1. Pb₃Hg₃Sb₂WO₁₄ (P321, trigonal): r2SCAN meta-GGA (remark: doubtful: it includes the strain energy of another functional's geometry) E_form -1.2 eV atom⁻¹
2. scandium tantalum carbide (ScTaC₂) (P6₃/mmc, hexagonal), +0.5% biaxial strain in the (11-20) plane: DFT (PBE) a 3.236 Å, c-axis length 10.50 Å, mass density 8.751 g/cm³, average nearest-neighbor distance 2.258 Å, shortest Sc–neighbor distance in the first coordination shell 2.319 Å, largest Sc–ligand distance in the first coordination shell 2.327 Å
3. hexagonal GeSb4Te7 (P-3m1): r2SCAN meta-GGA (remark: doubtful: it includes the strain energy of another functional's geometry) E_form -0.1 eV atom⁻¹; vs measured: formation enthalpy = -135.32 kJ/mol (layered tetradymite-like, 298 K, silver-saturated, extrapolated from 455-505 K, EMF of galvanic cells)
4. aluminum gallium nitride (Al₅GaN₆) (P3m1, trigonal): r2SCAN meta-GGA mean atomic volume 11 A^3/atom
5. Ge₅SiN₈ (Pm, monoclinic), -1.2% biaxial strain in the (001) plane: DFT (PBEsol) calculated bandgap energy 2.6 eV
6. barium manganese fluoride (Cmc2₁, orthorhombic), no spin: DFT (PBEsol) (remark: doubtful: it includes the strain energy of another functional's geometry) energy difference ΔE with respect to the ferromagnetically initialised state 2684 meV per Mn atom
7. yttrium scandium gallium nitride (YScGaN₃) (Cmmm, orthorhombic): r2SCAN meta-GGA calculated bandgap energy 0.9 eV
8. lead tin telluride (Pb₄Sn₃Te₇) (C2/m, monoclinic), +3% uniaxial strain along [100]: DFT (PBE) largest Te–ligand distance in the first coordination shell 3.365 Å, average lateral strain -0.378 %
9. sodium lithium gold telluride (NaLiAu₂Te₂) (P3̄m1, trigonal): PET-OMat-S (machine-learned potential) (remark: without LO-TO splitting) highest Γ-point phonon frequency 169 cm^-1
10. monoclinic lithium carbonate, +1.6% biaxial strain in the (001) plane: rev-vdW-DF2 mean atomic volume 10 A^3/atom; vs measured: unstrained Li2CO3 (C2/c): volume = 9.88 Å³/atom (diffraction)
11. yttrium titanium oxide (YTiO₃) (R3̄c, rhombohedral): DFT (PBEsol) mean atomic volume 11 A^3/atom; vs measured: YTiO3 (Pnma): volume = 11.47 Å³/atom (127 K, diffraction)
12. Zn₂PBr, sheet: revPBE+SOC (remark: doubtful) CBM depth below vacuum 3.7 eV